{"formula": "magnesite (MgCO3)", "sg": "No. 167", "case": "biaxially strained by +1% in the (0001) plane", "experimental value": "unstrained MgCO3 (R-3c): highest zone-centre phonon = 1446 cm⁻¹ (single crystal, Raman)", "xc": "GGA-PBE", "remark": "without LO-TO splitting", "highest Γ-point phonon frequency [cm⁻¹]": 1406}
{"formula": "SiGe7", "sg": "Pmm2", "xc": "GFN1-xTB (tight binding)", "remark": "without LO-TO splitting", "highest Γ-point phonon frequency [cm⁻¹]": 310}
{"formula": "Cs2LiInCl6", "sg": "Fm-3m", "experimental value": "Cs2LiInCl6 (R-3m): highest zone-centre phonon = 321 cm⁻¹ (powder, Raman)", "xc": "PET-OMAD-S+D3(BJ) (machine-learned potential)", "remark": "without LO-TO splitting", "highest Γ-point phonon frequency [cm⁻¹]": 293}
{"formula": "In2NP", "sg": "No. 31", "xc": "GGA-PBEsol", "remark": "without LO-TO splitting", "highest Γ-point phonon frequency [cm⁻¹]": 500}
{"formula": "Sc2AlN3", "sg": "Immm", "case": "-3% biaxial strain in the (001) plane", "xc": "CHGNet 0.3.0+D3(BJ) (machine-learned potential)", "remark": "without LO-TO splitting", "highest Γ-point phonon frequency [cm⁻¹]": 595}
{"formula": "OsRuAl4", "sg": "C2/m", "case": "+1.2% shear strain between [010] and [100]", "xc": "GGA-PBEsol", "remark": "without LO-TO splitting", "highest Γ-point phonon frequency [cm⁻¹]": 460}
{"formula": "GeSi2", "sg": "P-3m1", "case": "-1.2% uniaxial strain along [1-100]", "xc": "PET-MAD-S 1.6 (machine-learned potential)", "remark": "without LO-TO splitting", "highest Γ-point phonon frequency [cm⁻¹]": 493}
{"formula": "InAs", "case": "uniaxial ε_[111] = +1.5%, ε_⊥ = 0", "experimental value": "unstrained InAs (F-43m): highest zone-centre phonon = 217 cm⁻¹ (at room temperature, by Raman scattering)", "xc": "GFN1-xTB (tight binding)", "remark": "without LO-TO splitting", "highest Γ-point phonon frequency [cm⁻¹]": 222}
{"formula": "PtPdSi", "sg": "No. 216", "case": "-3% [001] uniaxial strain", "xc": "PET-MAD-S 1.6 (machine-learned potential)", "remark": "without LO-TO splitting", "highest Γ-point phonon frequency [cm⁻¹]": 320}
{"formula": "silver subfluoride (Ag2F)", "sg": "P-3m1", "xc": "PET-OMat-S (machine-learned potential)", "remark": "without LO-TO splitting", "highest Γ-point phonon frequency [cm⁻¹]": 230}
{"formula": "YRuB", "sg": "P-62m", "xc": "PET-MAD-S 1.6 (machine-learned potential)", "remark": "without LO-TO splitting", "highest Γ-point phonon frequency [cm⁻¹]": 456}
{"formula": "B2 NiAl", "case": "-2.4% [001] uniaxial strain", "xc": "GGA-PBE", "remark": "without LO-TO splitting", "highest Γ-point phonon frequency [cm⁻¹]": 293}